Simulation summary

r²SCAN gives rhombohedral In₃Bi₃Se₇S in #160 (biaxial ε_∥ = +2.25%, (11-20) plane) a cell volume per atom of 31 Å3/atom.
r²SCAN gives trigonal LaLiCdAs₂ in #156 (biaxial ε_∥ = +0.75%, (0001) plane) a cell volume per atom of 24 Å3/atom.
r²SCAN predicts that rhombohedral Hg₂Cd₃O₅ in #160 has a cell volume per atom of 17 Å3/atom.
PET-OMat-S (machine-learned potential) predicts that orthorhombic RuCo₂GeSi₂ in #38 has a cell volume per atom of 12 Å3/atom.
r²SCAN predicts that orthorhombic Ta₃W₃Ti₂ in #71 (under 12 GPa) has a cell volume per atom of 16 Å3/atom.
GGA-PBEsol predicts that tetragonal Mg₅Zr₄ in #139 (biaxial ε_∥ = -2%, (110) plane) has a cell volume per atom of 22 Å3/atom.
SevenNet-l3i5 (machine-learned potential) gives monoclinic Ca₂MgWO₆ in #14 a cell volume per atom of 12 Å3/atom. Experiment gives it a volume of 11.60 Å³/atom (293 K, diffraction).
PET-OMat-S (machine-learned potential) gives tetragonal MoO₂ (biaxial ε_∥ = -0.75%, (110) plane) a cell volume per atom of 12 Å3/atom. In experiments on unstrained MoO2 (P42/mnm), the volume is 11.02 Å³/atom (diffraction).
r²SCAN predicts that tetragonal YZnIn₂ in #129 has a cell volume per atom of 23 Å3/atom.
rVV10 gives C6H4ClNO2 in P-1 (at 4.5 GPa) a cell volume per atom of 9 Å3/atom. Experimentally, C6H4ClNO2 (P-1) at ambient pressure has a volume of 11.04 Å³/atom (90 K, diffraction).
GGA-PBEsol predicts that Co4ZnAl3 in P4/mmm has a cell volume per atom of 11 Å3/atom.
MS2 predicts that TaNb2BiO10 in Cm (at 8 GPa) has a cell volume per atom of 13 Å3/atom.